Computed values

| crystal | space group | system | method | remark | result | experiment |
|---|---|---|---|---|---|---|
| alpha-BiBO | C2 | -2.4% uniaxial strain parallel to [001] | GGA-PBE | doubtful: it relaxed to a cell whose proportions differ from the given one's by over 8% | lowest optical phonon frequency at Γ (imaginary shown as negative) 108.8 cm-1; direction-averaged optical dielectric constant 3.382; zero-frequency electronic refractive index (directional average) 1.839 | unstrained BiB3O6 (C2): refractive index 1.7806 (at 589 nm, least principal value); unstrained BiB3O6 (monoclinic, C2): electronic permittivity 2.9 (single crystal, along b, 300 K, polarized IR reflectivity) |
| cubic SrVO₃ | Pm-3m | +1% biaxial strain in (111), no Poisson relaxation | GGA-PBEsol | - | net magnetization 0.00 μ_B/atom | - |
| TaTi4C5 | R-3m | -1.5% uniaxial strain along [0001] | r2SCAN meta-GGA | - | DOS within ~0.2 eV of EF 0.205 states/eV per atom; strain energy Es 3.724 meV per atom; axial stress under uniaxial loading (tensile positive) -7.315 GPa | - |
| ordered WS₁.₅Se₀.₅ | P-3m1 | - | SevenNet-0+D3(BJ) (machine-learned potential) | - | lowest optical phonon frequency at Γ (imaginary shown as negative) 15.62 cm-1 | - |
| CdI2-type vanadium ditelluride | - | - | DFT-LDA | - | E_f -0.32 eV atom⁻¹ | - |
| ordered Nb₀.₇₅Ta₀.₂₅O₂ | C222 | - | GGA-PBEsol | - | atomic volume 11.7 A^3/atom | - |
| InGaAlAs3 | P3m1 | - | PBE0 | - | theoretical bandgap energy 1.55 eV | - |
| ordered Ba₀.₅Sr₀.₅Hf₀.₅Ti₀.₅O₃ | Cm | - | PET-MAD-S 1.6 (machine-learned potential) | - | atomic volume 13.2 A^3/atom | - |
| In₆PAs₂Sb₃ | Cm | -1% equibiaxial strain in (100) | optB88-vdW | - | DOS within ~0.4 eV of EF 0.420 states/eV per atom | - |
| Ba₂TaSnO₆ | P4/mmm | +1.2% equibiaxial strain in (001) | WC | - | theoretical bandgap energy 0.00 eV | - |
| cubic Laves phase MgZn₂ | - | - | vdW-DF | without LO-TO splitting | ω_max(Γ) 240 cm-1 | - |
| tantalum trialuminide | Cmmm | - | EAM (force field) | doubtful: it relaxed to a cell whose proportions differ from the given one's by over 8%; without LO-TO splitting | ω_max(Γ) 285 cm-1 | - |
| MgAl₂SiO₆ | P-3m1 | +3% biaxial strain in (0001), no Poisson relaxation | r2SCAN meta-GGA | - | harmonic average of the effective mass of holes over crystal directions 1.380 m_e | - |
| rock-salt zirconium mononitride | - | - | GGA-PBE | - | N(EF) 0.340 states/eV per atom; ⟨vF⟩ 10.12 10⁵ m/s | - |
| SrPbTi2O6 | P4/mmm | -2% biaxial strain in the (001) plane | DFT-LDA | doubtful | harmonic average of the effective mass of holes over crystal directions 0.767 m_e | - |
| CaAl₂SnO₆ | R32 | - | r2SCAN meta-GGA | - | a-axis length 5.202 angstrom; lattice parameter c 12.78 angstrom; density 5.135 g cm⁻³; average distance from each atom to its closest neighbor 1.936 angstrom; minimum distance from Ca to its nearest neighbors 2.231 angstrom; first-shell Ca bond distance (max.) 2.231 angstrom | - |